First-principles data

[DFT (PBEsol)] Pb₃Sn₃S₄Se₂ in P3m1, +1% [0001] uniaxial strain: lowest optical phonon at the zone centre (negative if imaginary) = 30.49 cm⁻¹
[SevenNet-l3i5 (machine-learned potential)] CaLa₂ZrO₆ in R3: volume = 15.4 Å³ per atom
[HSE06 hybrid DFT] LaNi₂Ga₂ in I4/mmm: density of states within about 0.2 eV of the Fermi level = 0.685 states/eV per atom
[DFT (PBEsol)] Rb₃NbSe₃Te in R3m: mean electronic relative permittivity = 4.739, long-wavelength refractive index (mean over directions) = 2.177, birefringence (extraordinary less ordinary index) = -0.026
[PET-OMat-S (machine-learned potential)] Ba₂Ga₃Si in Amm2: volume = 28.4 Å³ per atom
[HSE06 hybrid DFT] BaLa in Cmmm: bulk modulus = 16 GPa
[LC-ωPBE] As₂ZrO₅ in Cmc2₁: theoretical band gap = 9.06 eV
[DFT (PBEsol)] Ga₅PBi₃Sb in Imm2: bulk modulus = 49 GPa
[r2SCAN meta-GGA] In₂Al₂AsSb₃ in P-4m2: transverse speed of sound in a polycrystal = 2.396 km/s, elastic Debye temperature = 254.6 K
[DFT (PBEsol)] Rb₃ReO₄ in I-42m, fixed Cs₃ReO₄ cell (remark: doubtful: two programs disagree under PBEsol): birefringence (extraordinary less ordinary index) = -0.043
[PET-OMAD-S (machine-learned potential)] Cu₂ZnSiSe₂Te₂ in Fmm2, -2% [001] uniaxial strain: lowest optical phonon at the zone centre (negative if imaginary) = 51.14 cm⁻¹
[HSE06 hybrid DFT] TaFeRh2 in P4/mmm, on the lattice of TaRuRh2: theoretical band gap = 0.00 eV
[DFT (PBEsol)] TiSb₂ in I4/mmm: density of states within about 0.2 eV of the Fermi level = 0.646 states/eV per atom, mean Fermi velocity = 5.231 10⁵ m/s, Drude plasma energy (mean over directions) = 5.432 eV, Drude plasma energy (in the basal plane) = 5.508 eV, Drude plasma energy (along c) = 5.276 eV, resistivity times mean free path, ρλ (mean over directions) = 11.06 10⁻¹⁶ Ω m²
[DD-r2SCANH] Na2KPS4 in I-42m: theoretical band gap = 4.97 eV
[r2SCAN+SOC] BaAg5 in P6/mmm: formation energy = -0.16 eV per atom
[BEEF-vdW] InAlS₃ in C2/m: electron effective mass = 0.33 electron masses
[r2SCAN meta-GGA] WIrRh2 in Cmcm: theoretical band gap = 0.00 eV
[evGW0@r2SCAN] SrTiSi2O7 in Cmcm, +0.75% uniaxial strain along [001]: theoretical smallest direct gap = 7.680 eV
[HSE06+D3(BJ)] alpha-Bi2SeO5 in Aem2, +4.5% biaxial strain in the (001) plane, other dimensions held: theoretical smallest direct gap = 4.356 eV
[DFT (PBEsol)] La₂Co₄Bi₃As in Amm2: magnetic moment = 0.27 μB per atom
[rVV10] H₂Pb₂Se₂BrCl in Cm (remark: doubtful: the cell and its end members may not have kept one structure): energy of mixing from HPbSeBr and HPbSeCl in the C2/m structure = 0.006 meV/atom
[r2SCAN meta-GGA] ordered GaSb₀.₇₅P₀.₂₅ in P-43m, -1.5% [111] uniaxial strain (remark: doubtful: the gap is so narrow that the bands may be crossed or inverted): theoretical band gap = 0.13 eV
[DFT (PBEsol)] NbP in Pnma, on the lattice of WP: density of states within about 0.2 eV of the Fermi level = 0.337 states/eV per atom
[r2SCAN meta-GGA] Hg₂Mg₂STe₂Se in Amm2: volume = 30.1 Å³ per atom
[PET-OMat-S (machine-learned potential)] Au₃Sn₂In in P-6m2: formation energy = 0.01 eV per atom
[r2SCAN meta-GGA] RbScTe₂ in P6₃/mmc, biaxially strained by +1.6% in the (0001) plane, cell otherwise fixed: static dielectric constant = 14.5
[r2SCAN meta-GGA] MgBe₂ZnSe₃S in Cm: hole mass (harmonic mean over directions) = 0.447 m_e, highest zone-centre vibration of the computed cell = 520.2 cm⁻¹, energy of mixing from MgBe2ZnSe4 and MgBe2ZnS4 in the P-42m structure = 7.686 meV/atom
[optB88-vdW] BaGa₂Sn₃ in P6/mmm: formation energy = -0.28 eV per atom
[r2SCAN+D3(BJ)] 4H(a)-TaSe₂, biaxial ε∥ = -3%, (0001) plane: volume = 20.9 Å³ per atom; vs experiment: unstrained TaSe2 (P63/mmc): volume 21.75 Å³/atom (diffraction)
[DFT (PBEsol)] Cs₂Cd₂SSe₂ in C2/m, biaxially strained by +2% in the (100) plane, cell otherwise fixed: energy relative to the unstrained cell = 3.942 meV/atom, mean in-plane stress, positive in tension = 0.901 GPa
[GFN1-xTB (tight binding)] CuPt-ordered GaP₀.₅As₀.₅, biaxial ε∥ = +1%, (0001) plane: energy relative to the unstrained cell = 1.841 meV/atom, mean in-plane stress, positive in tension = 1.273 GPa
[PET-OMat-S (machine-learned potential)] SrCa3Cl8 in Pm-3m (remark: doubtful: the cell and its end members may not have kept one structure): energy of mixing from SrCl2 and CaCl2 in the Fm-3m structure = 5.326 meV/atom